First-principles data

According to r2SCAN, NpNi4Si in Cmmm has a theoretical density of 10.32 g/cm^3, a cohesive energy (E_coh) of 5.10 eV/atom and a N(EF) of 0.681 per eV per atom.
At the r2SCAN level, palladium tetrafluoride in I4/mmm, #139 shows a theoretical density of 4.82 g/cm^3, a formation energy with respect to competing phases of 151 meV/atom, a cohesive energy (E_coh) of 2.73 eV/atom and a N(EF) of 0.73 per eV per atom.
According to r2SCAN+rVV10, Ag1 Bi1 Pb2 Te4 in Cmmm, #65 has an atomic volume of 31.7 A^3/atom.
At the r2SCAN+U fit to orders level, F6 Fe1 K1 Ni1 in P4mm, #99 shows a spin-wave bandwidth (total-energy mapping method) of 65 meV, a θCW (fit to energies of magnetic configurations) of -444 K, a magnon velocity from energy mapping of 19.9 km/s and a MFA antiferromagnetic transition temperature T_N by energy-mapping analysis of 432 K.
At the r2SCAN level, Hf3 Hg1 in R3m, #160 shows a magnetic moment per atom of 0.00 Bohr magnetons per atom.
At the HSEsol level, Cd1 Mg1 Se2 in P3m1, #156 shows an atomic volume of 26.9 A^3/atom.
At the r2SCAN+U level, F5 Li1 Mn2 in Cmcm, #63 shows a computed band gap Eg of 3.77 eV.
According to an optimally tuned hybrid (PBE-based), Ag1 Li2 Sb1 in F4̄3m, #216 has a tuned SR EXX fraction of 22.2 % and a spread of the Wannier function used for tuning of 4.48 Å².
According to HSE06, Bi2Hf5S13 in R-3m has a computed band gap Eg of 1.09 eV.
According to PBE, Bi1 Ti1 Zr1 in I4/mmm, #139 has a formation energy of -0.28 eV/atom.
At the r2SCAN level, boron oxide in I4₁22, #98 shows a magnetic moment per atom of 0.00 Bohr magnetons per atom.
According to r2SCAN, ErSF in P4/nmm has a theoretical density of 7.72 g/cm^3 and a formation energy with respect to competing phases of -10 meV/atom. Measurements on it find a density of 7.63 g/cm³ (tetragonal PbFCl type, X-ray density).
At the r2SCAN+rVV10 level, kagome metal CsTi₃Bi₅ shows a theoretical density of 8.06 g/cm^3, a formation energy with respect to competing phases of -46 meV/atom, a cohesive energy (E_coh) of 3.53 eV/atom and a N(EF) of 0.51 per eV per atom.
At the r2SCANh level, Ba2 Cu2 S5 Th1 in C2/m, #12 shows a computed band gap Eg of 1.73 eV. Experimentally, it has a band gap of 1.86 eV (single crystal, single-crystal optical measurement).
At the r2SCAN+U level, Co2SiO4 in Pnma shows a largest altermagnetic splitting between spin-up and spin-down bands of 0.12 eV, an average AM spin splitting of 0.011 eV and an energy of the lowest non-altermagnetic order relative to the lowest altermagnetic order of 3.2 meV per magnetic atom.
At the r2SCAN+rVV10 level, Cs4 P4 S6 Si5 in I4̄, #82 shows a theoretical density of 3.11 g/cm^3, a formation energy with respect to competing phases of 100 meV/atom and a cohesive energy (E_coh) of 3.97 eV/atom.